Computed values

## MoK3O3 [R-3]
r2SCAN results
crystal density: 3.09 g cm⁻³
energy above the lowest-energy combination of other phases: 10 meV atom⁻¹
cohesion energy: 4.12 eV/atom

## K3SbS3 [R3c]
PBE results
crystal density: 2.52 g cm⁻³
energy above the lowest-energy combination of other phases: 18 meV atom⁻¹
cohesion energy: 3.05 eV/atom

## RbCs2Cl3 [P-3m1]
r²SCAN+rVV10 results
calculated bandgap energy: 5.5 eV

## NaAsSe2 [Cc]
rev-vdW-DF2 results
cell volume per atom: 26 Å³/atom
experiment: NaAsSe2 (Pc): volume = 25.47 Å³/atom (100 K, diffraction)

## TaBiO4 [Cmc21]
r2SCAN results
high-frequency dielectric constant ε∞ (r2SCAN): 5.41

## ZnScPO [R-3m]
r²SCAN+rVV10 results
cell volume per atom: 15 Å³/atom

## AlZnYSi2 [P3m1]
r2SCAN results
bulk modulus K: 82 GPa

## CdNaOF [P4/nmm]
a fit to the RPA's screening (on r²SCAN's bands) results
inverse screening length: 1.36 Å⁻¹

## SnFe2I8 [C2/m]
r²SCAN+rVV10 results
ΔEf: -0.4 eV/atom

## Gd2NiSb2 [P63mc]
r2SCAN results
bulk modulus K: 78 GPa

## CuGd5Sb3 [P63/mcm]
PBE results
crystal density: 8.46 g cm⁻³
energy above the lowest-energy combination of other phases: 16 meV atom⁻¹
cohesion energy: 4.20 eV/atom
total DOS at the Fermi energy: 1.13 per eV per atom

## BaCuSi2O6 [Fmmm]
r2SCAN results
ΔEf: -2.6 eV/atom

## MnLiNaO2 [Amm2]
PBEsol results
maximum magnetic moment on an individual atom: 3.28 μ_B
Js: 0.00 T
min(E_non-FM) − EFM: -339 meV per magnetic atom

## Ti2Ta3C4F [P-3m1]
r²SCAN+rVV10 results
ΔEf: -1.2 eV/atom

## CaBe(CO3)2 [P-4]
r2SCAN results
magnetic moment per atom: 0.0 μ_B/atom

## FeMnCsF6 [Imma]
r²SCAN+U results
maximum magnetic moment on an individual atom: 4.18 μ_B
Js: 0.00 T
min(E_non-FM) − EFM: -75 meV per magnetic atom

## NaMo2O4 [P2/m], element: Li
r²SCAN+U results
largest strain induced by full lithium uptake: 7.1 %
average voltage V_ave on Li uptake: 2.62 V
specific capacity Q at full Li insertion: 94 mAh/g

## CuNiCl3 [R-3c]
r2SCAN results
calculated bandgap energy: 0.8 eV

## UNCl3 [Cmcm]
HSE06 results
calculated direct gap Eg^dir: 2.79 eV

## NaMgIrH6 [P3m1]
r2SCAN results
magnetic moment per atom: 0.0 μ_B/atom

## BeCeSi [P63/mmc]
PBE results
ΔEf: -0.5 eV/atom

## Rh3OsFe4 [Im-3m]
r2SCAN results
calculated bandgap energy: 0.0 eV

## NeSrTa2O6 [P4/mmm]
HSE06 results
calculated bandgap energy: 3.5 eV

## NbMnBe [Pnma]
PBEsol+DMFT at 600 K with a fixed double counting, paramagnetic results
paramagnetic DMFT band gap: 0.0 eV
m*/m_band (DMFT): 1.9
Sommerfeld parameter γ per f.u. in dynamical mean-field theory (DMFT): 11.5 mJ/(mol K²)
largest DMFT instantaneous local moment m_inst along the spin quantisation axis: 2.33 μ_B
maximum persistent local magnetic moment along one axis in the paramagnetic state (DMFT): 1.1 μ_B

## Sr3CaSiI4 [C2/m]
r²SCAN+rVV10 results
ΔEf: -1.5 eV/atom

## Nb2O5 [C2/m]
HSE06 results
calculated bandgap energy: 4.1 eV
experiment: Nb2O5 (amorphous): band gap = 3.4 eV

## inverse spinel Fe2CoO4 [P4122], transition: Curie
r²SCAN+U fit to orders, Monte Carlo results
Curie temperature from exchange parameters fitted to energies of magnetic configurations: 720 K
experiment: Fe2CoO4 (Fd-3m): Curie temperature = 793 K

## LiSc2Sn2 [P4/mbm]
PBE results
magnetic moment per atom: 0.0 μ_B/atom

## TiLiF4 [I-4m2]
r2SCAN results
ΔEf: -3.5 eV/atom

## PNH3Cl3 [P21/m]
r²SCAN+D4 results
crystal density: 1.77 g cm⁻³
energy above the lowest-energy combination of other phases: 141 meV atom⁻¹

## InSc2Cl5F2 [C2/m]
r²SCAN+rVV10 results
bulk modulus K: 19 GPa

## WV2C2 [Cmcm]
r2SCAN results
magnetic moment per atom: 0.0 μ_B/atom